First-principles data

BaHfCCl (R3m), substitutional Sr on the Ba site (Sr_Ba), x_Sr = 25% | DFT-PBE | lattice constant a 3.572 Å | lattice constant c 22.43 Å | mean distance from the doped site to its 3 nearest neighbours 2.775 Å | change in volume per atom -1.353 %
Mn2HgS3 (Imm2) | DFT-PBE | lattice constant a 4.074 Å | lattice constant b 12.16 Å | lattice constant c 5.737 Å | density 4.753 g/cm³ | mean distance to the nearest neighbour 2.453 Å | shortest distance between two atoms 2.417 Å
GaAl3As4 (Pm), In substituting for Ga, 1 in 4 | DFT-PBE | lattice constant a 6.685 Å | lattice constant b 4.065 Å | lattice constant c 7.037 Å | mean distance from the doped site to its 4 nearest neighbours 2.640 Å | change in volume per atom 1.323 %
InGa4AlP6 (R3), substitutional Si on the Ga site (Si_Ga) (site 1 of 2), 1 in every 8 substituted | DFT-r2SCAN | lattice constant a 6.761 Å | lattice constant c 19.12 Å | mean distance from the doped site to its 4 nearest neighbours 2.273 Å | change in volume per atom -0.593 %
Sc2AlN3 (Immm) | DFT-PBE | lattice constant a 3.082 Å | lattice constant b 4.459 Å | lattice constant c 9.227 Å | density 4.162 g/cm³ | mean distance to the nearest neighbour 2.140 Å | mean distance from Sc to its 6 nearest neighbours 2.220 Å
CoCdSb2S2 (Pm), substitutional Se on the S site (Se_S) (next to 2 Cd, 1 Co and 1 Sb), 1 in every 8 substituted | DFT (LDA) | lattice constant a 5.162 Å | lattice constant b 3.736 Å | lattice constant c 6.243 Å | mean distance from the doped site to its 4 nearest neighbours 2.579 Å | change in volume per atom 1.083 %
ordered Hf0.5Zr0.5Se2 (P21/m) | DFT-r2SCAN | lattice constant a 7.346 Å | lattice constant b 3.951 Å | lattice constant c 9.984 Å | density 6.940 g/cm³ | mean distance to the nearest neighbour 2.696 Å | β of the conventional cell 104.7 °
Ti2CTe2 (I4/mmm) | r2SCAN+rVV10 | lattice constant a 4.138 Å | lattice constant c 13.19 Å
graphite (C) (P63/mmc) | rev-vdW-DF2 | lattice constant a 2.466 Å | lattice constant c 6.615 Å [expt.: a = 2.456, c = 6.706 Å (graphite)]
8H-SiC (P63mc), substitutional N on the C site (N_C) (site 1 of 4), x_N = 4.17% | DFT-PBE | lattice constant a 3.091 Å | lattice constant c 20.20 Å | mean distance from the doped site to its 4 nearest neighbours 1.920 Å | change in volume per atom -0.468 %
Ge5Sn7 (Cm), substitutional As on the Sn site (As_Sn) (site 2 of 7), x_As = 14.3% | DFT-PBEsol | lattice constant a 22.18 Å | lattice constant b 4.448 Å | lattice constant c 7.041 Å | mean distance from the doped site to its 4 nearest neighbours 2.585 Å | change in volume per atom -2.235 %
CdSnS3 (R-3), substitutional Tl on the Cd site (Tl_Cd), 1 in every 6 substituted | DFT-PBE | lattice constant a 6.659 Å | lattice constant c 18.25 Å | mean distance from the doped site to its 3 nearest neighbours 2.750 Å | change in volume per atom 2.132 %
CdCr2Se4 (I41/amd) | DFT-r2SCAN | lattice constant a 7.645 Å | lattice constant c 10.81 Å
ordered Sn0.5Ge2.5N4 (Pm) | DFT-PBEsol | lattice constant a 8.105 Å | lattice constant b 3.138 Å | lattice constant c 8.202 Å
SrBaNb2O6 (Fm-3m) | DFT-PBE | lattice constant a 8.182 Å
ordered CdS0.5Se0.5 (P3m1), substitutional Sb on the Cd site (Sb_Cd) (next to 3 S and 1 Se), x_Sb = 5.56% | DFT-PBE | lattice constant a 4.308 Å | lattice constant c 7.000 Å | mean distance from the doped site to its 4 nearest neighbours 2.786 Å | change in volume per atom 1.546 %
Na2TaNbO6 (C2), Hg substituting for Na (site 2 of 2), 16.7% Hg | DFT-PBE | lattice constant a 5.247 Å | lattice constant b 9.748 Å | lattice constant c 5.779 Å | mean distance from the doped site to its 7 nearest neighbours 2.615 Å | change in volume per atom 4.453 %
Cd2TiSnO6 (R3), substitutional Al on the Sn site (Al_Sn), 1 in every 4 substituted | DFT-PBEsol | lattice constant a 5.332 Å | lattice constant c 14.86 Å | mean distance from the doped site to its 6 nearest neighbours 1.942 Å | change in volume per atom -1.957 %
LaCoAl4 (Pmma) | DFT-PBEsol | lattice constant a 7.627 Å | lattice constant b 4.027 Å | lattice constant c 6.924 Å [expt.: a = 7.701, b = 4.082, c = 7.023 Å (diffraction, on the paper's own axes)]
MgZnSiO4 (I212121), substitutional Cd on the Zn site (Cd_Zn), 1 in every 4 substituted | DFT-PBEsol | lattice constant a 6.532 Å | lattice constant b 6.945 Å | lattice constant c 7.184 Å | mean distance from the doped site to its 4 nearest neighbours 2.166 Å | change in volume per atom 2.687 %
kesterite-type Cu2ZnSnSe4, substitutional Mn on the Cu site (Mn_Cu) (site 1 of 2), 1 in every 8 substituted | DFT-PBE | lattice constant a 5.808 Å | lattice constant c 11.57 Å | mean distance from the doped site to its 4 nearest neighbours 2.522 Å | change in volume per atom 1.604 %
GeSi2N4 (Imma), substitutional S on the N site (S_N) (next to 1 Ge and 3 Si), 1 in every 16 substituted | DFT-r2SCAN | lattice constant a 5.664 Å | lattice constant b 5.681 Å | lattice constant c 8.057 Å | mean distance from the doped site to its 4 nearest neighbours 2.213 Å | change in volume per atom 5.273 %
ordered CdS0.75Se0.25 (P-43m), substitutional Cl on the S site (Cl_S), 1 in every 12 substituted | DFT-PBE | lattice constant a 6.043 Å | mean distance from the doped site to its 4 nearest neighbours 2.845 Å | change in volume per atom 2.045 %
WGe (P213), substitutional P on the Ge site (P_Ge), x_P = 25% | DFT-r2SCAN | lattice constant a 4.937 Å | mean distance from the doped site to its 13 nearest neighbours 2.827 Å | change in volume per atom -2.023 %